{"compound": "Pb3GeS4", "space_group": "R-3m, #166", "method": "DFT (PBEsol)", "volume per atom [Å³/atom]": 23.9}
{"compound": "BaSrW2O8 (barium strontium tungsten oxide)", "space_group": "I-4, #82", "method": "hybrid DFT (HSE06)", "volume per atom [Å³/atom]": 15.9}
{"compound": "MoFe3Si2 (molybdenum iron silicide)", "space_group": "P4/mmm, #123", "system": "+1.6% axial strain in the [001] direction", "method": "DFT (r2SCAN)", "volume per atom [Å³/atom]": 11.1}
{"compound": "CaSnF6 (calcium tin fluoride)", "space_group": "P312, #149", "system": "16 GPa", "method": "DFT (PBEsol)", "volume per atom [Å³/atom]": 11.9}
{"compound": "La2Zn2I (lanthanum zinc iodide)", "space_group": "P-6m2, #187", "method": "DFT (PBEsol)", "volume per atom [Å³/atom]": 27.1}
{"compound": "Cu3Se2", "space_group": "R32", "method": "DFT (r2SCAN)", "volume per atom [Å³/atom]": 16.8, "measured": "Cu3Se2 (P-421m): volume = 17.54 Å³/atom (diffraction)"}
{"compound": "intermetallic VRu2Cd", "space_group": "Fm-3m, #225", "system": "10 GPa", "method": "PET-MAD-S 1.6 (machine-learned potential)", "volume per atom [Å³/atom]": 14.1}
{"compound": "In2Al3As3P2", "space_group": "R3m, #160", "method": "GFN1-xTB (tight binding)", "volume per atom [Å³/atom]": 23.2}
{"compound": "alpha-Ti", "space_group": "P63/mmc", "method": "DFT (LDA)", "volume per atom [Å³/atom]": 16.1, "measured": "volume = 17.66 Å³/atom (diffraction)"}
{"compound": "HfGeS2", "space_group": "R-3m", "method": "r²SCAN+SOC", "volume per atom [Å³/atom]": 22.2}
{"compound": "Pb3HfTi2O9 (lead hafnium titanium oxide)", "space_group": "P4mm, #99", "method": "hybrid DFT (HSE06)", "volume per atom [Å³/atom]": 13.6}
{"compound": "monoclinic SiAs", "system": "1.5 GPa", "method": "PET-OMat-S+D3(BJ) (machine-learned potential)", "volume per atom [Å³/atom]": 20.8}